Simulation summary

According to r²SCAN, CuBaO₂ (Cmcm, No. 63) has a computed band gap of 0.00 eV. At the HSE06@PBE level, the AlGaTlP₃ (010) surface (Imm2, No. 44) (4.0 Å film) shows a computed band gap of 2.08 eV. At the HSE06@PBE level, a (101̄0) slab of ZnTe (about 11 Å thick, with S for the outermost Te) shows a computed band gap of 2.06 eV. At the HSE level, Zn₂SSe (R3m, No. 160) shows a computed band gap of 2.71 eV. According to GGA-PBE, the (110) surface of rock-salt HfC (Fm-3m) (19.4 Å film) has a computed band gap of 0.00 eV. At the r²SCAN level, the Sn₂Ni₃Sb₂ (001) surface (C2/m, No. 12) (15.3 Å film) shows a computed band gap of 0.00 eV. According to r²SCAN, the NbTa₂C₃ (100) surface (C2/m, No. 12) (13.3 Å film) has a computed band gap of 0.00 eV. In the lab, bulk CdSnO3 (ilmenite, R-3) shows a band gap of 3.07 eV. At the GGA-PBEsol level, the (0001) surface of ilmenite CdSnO3 (R-3) (5.0 Å film) shows a computed band gap of 1.98 eV. In experiments on AlGa3N4 (alloy, P63mc), the band gap is 3.95 eV (film, 106 nm, 300 K, spectroscopic ellipsometry). According to HSE, the AlGa₃N₄ (010) surface (C2/m, No. 12) (7.5 Å film) (remark: doubtful: the step to a band edge, which was taken from another method's bands, may not hold here) has a computed band gap of 0.59 eV. At the GGA-PBEsol level, the Hg₂Ca₃ (100) surface (P4/mbm, No. 127) (16.7 Å film) shows a computed band gap of 0.00 eV. In experiments on bulk Al2Pt (Fm-3m), the band gap is 0 eV (a metal, no gap). According to RPBE, the fluorite-type Al₂Pt (111) surface (Fm3̄m, No. 225) (17.0 Å film) has a computed band gap of 0.00 eV. In the lab, bulk Te (P3221) shows a band gap of 0.33 eV. According to TPSS, the trigonal Te (101̄1) surface (11.6 Å film) has a computed band gap of 0.00 eV. At the GGA-PBEsol level, the (10-10) surface of AgAl (R-3m) (5.1 Å film) shows a computed band gap of 0.00 eV. At the GGA-PBE level, the CuNiTi (110) surface (I4mm, No. 107) (4.3 Å film) shows a computed band gap of 0.00 eV. At the RPBE level, a (101) slab of CuNi (about 8 Å thick ({111} on the underlying cubic axes)) shows a computed band gap of 0.00 eV. At the PBE+D3(BJ) level, the Zn₂Mg₃O₅ (001) surface (Immm, No. 71) (22.5 Å film) shows a computed band gap of 1.40 eV. At the PBE+D3 level, the (11-20) surface of Al2PAs (R3m) (5.9 Å film) shows a computed band gap of 0.28 eV. At the optB88-vdW level, Sn₂NbS₃Se₃ (P3m1, No. 156) shows a computed band gap of 0.00 eV. Experiment gives Bi2Se3 (tetradymite-type layered, R-3m) an optical gap of 0.58 eV (few layers, film, 4 layers, optical absorption). At the PBE0@PBE level, a sheet of rhombohedral Bi2Se3 (R-3m) (3 layers) shows a computed band gap of 1.42 eV. Experimentally, bulk MgO (Fm-3m) has a band gap of 7.8 eV (direct). According to HSE, the B4 MgO (101̄0) surface (8.6 Å film) has a computed band gap of 4.33 eV. At the GGA-PBE level, the (11-20) surface of TiSiC2 (P3m1) (4.8 Å film) shows a computed band gap of 0.00 eV. Experimentally, bulk AgCl (rock-salt, Fm-3m) has a band gap of 3.2 eV (300 K, indirect). According to HSE06@PBE, the (110) surface of rock-salt AgCl (Fm-3m) (15.4 Å film) has a computed band gap of 2.41 eV. At the GGA-PBEsol level, the double perovskite OsLiBa₂O₆ (110) surface (8.6 Å film) shows a computed band gap of 0.00 eV. According to PBE0, Ti₄N₄Cl₃Br (Fmm2, No. 42) has a computed band gap of 2.33 eV. At the r2SCAN+D3(BJ) level, a sheet of AlCl3 (C2/m) (1 layer) shows a computed band gap of 6.37 eV. According to GGA-PBEsol, the Al₂InYN₄ (112̄0) surface (R3m, No. 160) (4.7 Å film) has a computed band gap of 0.99 eV. As measured, YP (Fm-3m) has a band gap of 1.0 eV. According to PBE+SOC, YP (Fm3̄m, No. 225) has a computed band gap of 0.00 eV. In experiments on ZrO2 (phase not stated), the band gap is 5.68 eV. According to PBE0@PBE, ZrO₂ (Pca2₁, No. 29) has a computed band gap of 6.65 eV. According to GGA-PBE, Ga5AlP3N3 (Cm) (remark: doubtful: the gap is so narrow that the bands may be crossed or inverted) has a computed band gap of 0.07 eV. In experiments on bulk Ta2O5 (phase not stated), the band gap is 4.0 eV (approximate). At the HSEsol level, the B-Ta₂O₅ (001) surface (5.4 Å film) shows a computed band gap of 4.09 eV. According to PBE+D3(BJ), an atomically thin sheet of GaIn₅Te₃Se₃ (Cm, No. 8) (2 layers) has a computed band gap of 0.94 eV. In the lab, GaTe0.5Se0.5 (alloy, monoclinic, C2/m) shows a band gap of 1.8 eV (nanostructure, photoluminescence). At the PBE0@PBE level, an atomically thin sheet of Ga₂TeSe (R3m, No. 160) (3 layers) shows a computed band gap of 1.71 eV.